{"compound": "D03 Fe3Al", "system": "under biaxial strain of +2% in the (001) plane, other dimensions fixed", "method": "GGA-PBEsol", "net magnetization [μB per atom]": 1.49, "observed": "unstrained Fe3Al (Fm-3m): saturation moment per atom 1.3 μB"}
{"compound": "Y2CrN", "space_group": "R-3m", "system": "-1.5% biaxial strain in the (0001) plane", "method": "HSE06", "net magnetization [μB per atom]": 0.80}
{"compound": "monoclinic Ta4P4TeSe3", "space_group": "No. 5", "method": "LDA", "electronic density of states near the Fermi level (within about 0.4 eV) [states/eV per atom]": 0.439}
{"compound": "monoclinic SrLi2GeS2Se2", "space_group": "No. 5", "system": "under biaxial strain of +2% in the (001) plane, other dimensions fixed", "method": "RS-DDH", "calculated bandgap [eV]": 3.06}
{"compound": "orthorhombic TiMo3Si2", "space_group": "No. 42", "method": "GGA-PBEsol", "formation energy [eV atom⁻¹]": -0.49}
{"compound": "monoclinic KCdClBr2", "space_group": "No. 11", "system": "keeping the RbCdClBr2 lattice", "method": "HSE06", "calculated direct band gap [eV]": 4.238}
{"compound": "tetragonal MgAl2GeN4", "space_group": "No. 121", "system": "under biaxial strain of +3% in the (100) plane", "method": "AM05", "elastic strain energy [meV atom⁻¹]": 14.13, "mean biaxial stress (tension positive) [GPa]": 6.509}
{"compound": "orthorhombic LaHfGe", "space_group": "No. 69", "method": "MACE-MPA-0 (machine-learned potential)", "V/N [A^3/atom]": 25.3}
{"compound": "monoclinic Ca6Se3O2", "space_group": "No. 12", "method": "vdW-DF2", "remark": "without LO-TO splitting", "highest optical phonon frequency at Γ [cm⁻¹]": 302}
{"compound": "tetragonal Be2Zn3S4Se", "space_group": "No. 119", "system": "+1.2% shear, axes [100] and [001]", "method": "evGW0@r²SCAN", "calculated direct band gap [eV]": 4.326}
{"compound": "trigonal SrRuTeO6", "space_group": "No. 149", "system": "at 5 GPa", "method": "optB88-vdW", "V/N [A^3/atom]": 13.7}
{"compound": "cubic FeIr7", "space_group": "No. 225", "system": "at 10 GPa", "method": "HISS", "remark": "not the ground state", "lowest zone-centre optic mode frequency (negative when imaginary) [cm⁻¹]": 110.1}
{"compound": "monoclinic Rb2CsKAg4Te4", "space_group": "No. 12", "method": "DSH", "calculated bandgap [eV]": 1.82}
{"compound": "cubic Ir2SnPb3", "space_group": "No. 224", "method": "HSE06", "B_0 [GPa]": 107}
{"compound": "orthorhombic Hf2MnVPt4", "space_group": "No. 65", "method": "r²SCAN", "electronic density of states near the Fermi level (within about 0.2 eV) [states/eV per atom]": 0.523, "spin polarisation near the Fermi level [%]": 11.21, "max. atomic spin moment m_s [μB]": 4.082}
{"compound": "Cs2K2BeBi2", "space_group": "R3m", "method": "PET-OMat-S (machine-learned potential)", "formation energy [eV atom⁻¹]": -0.24}
{"compound": "cubic K6OTe2", "space_group": "No. 225", "method": "LDA", "CBM effective mass [m0]": 0.26}
{"compound": "L12-ordered CoPd3", "method": "r²SCAN+SOC", "electronic density of states near the Fermi level (within about 0.2 eV) [states/eV per atom]": 1.486, "max. atomic spin moment m_s [μB]": 2.256, "magnitude of the largest atomic orbital magnetic moment [μB]": 0.161, "observed": "CoPd3 (phase not stated): ordered moment 2 μB (for Co, neutron diffraction)"}
{"compound": "3R-TaS2", "space_group": "R3m", "system": "-3% uniaxial strain along [0001]", "method": "optB88-vdW", "remark": "without LO-TO splitting", "highest optical phonon frequency at Γ [cm⁻¹]": 404, "observed": "unstrained TaS2 (2H, P63/mmc): highest zone-centre phonon 400 cm⁻¹ (Raman spectroscopy)"}
{"compound": "Pb2GeSn", "space_group": "Pmm2", "method": "PET-OMAD-S (machine-learned potential)", "B_0 [GPa]": 37}
{"compound": "In4PBi3", "space_group": "P-43m", "method": "PET-OMat-S (machine-learned potential)", "V/N [A^3/atom]": 36.5}
{"compound": "rhombohedral CdSrBiAsO6", "space_group": "No. 146", "method": "PET-MAD-S 1.6 (machine-learned potential)", "B_0 [GPa]": 141}
{"compound": "orthorhombic HfSi2GeO8", "space_group": "No. 35", "method": "LC-ωPBE", "calculated direct band gap [eV]": 10.45}
{"compound": "HfZrMoCu", "space_group": "F-43m", "method": "optB88-vdW", "V/N [A^3/atom]": 17.8}
{"compound": "tetragonal ordered Cd0.6Zn0.4Te", "space_group": "No. 119", "method": "r²SCAN", "V/N [A^3/atom]": 32.5}
{"compound": "ZnTl2SiP4", "space_group": "I-42m", "method": "GGA-PBEsol", "calculated direct band gap [eV]": 0.480}
{"compound": "Sn2S", "space_group": "P63/mmc", "method": "r²SCAN+rVV10", "electronic density of states near the Fermi level (within about 0.2 eV) [states/eV per atom]": 0.378}
{"compound": "monoclinic PbNb2O6", "space_group": "No. 12", "system": "under biaxial strain of +3% in the (001) plane", "method": "r²SCAN", "lowest zone-centre optic mode frequency (negative when imaginary) [cm⁻¹]": 44.40}
{"compound": "rhombohedral KMg4Sb3", "space_group": "No. 166", "method": "WC", "remark": "without LO-TO splitting", "highest optical phonon frequency at Γ [cm⁻¹]": 307}
{"compound": "NbMoCN", "space_group": "R3m", "system": "at 5 GPa", "method": "r²SCAN", "V/N [A^3/atom]": 10.6}
{"compound": "YGeS", "space_group": "P4/nmm", "method": "HSE06", "remark": "without LO-TO splitting", "highest optical phonon frequency at Γ [cm⁻¹]": 280}
{"compound": "hexagonal Ti2AlN", "space_group": "No. 194", "system": "under biaxial strain of -0.5% in the (0001) plane", "method": "r²SCAN", "calculated bandgap [eV]": 0.00, "observed": "unstrained Ti2AlN (MAX phase, P63/mmc): band gap 0 eV (a metal, no gap)"}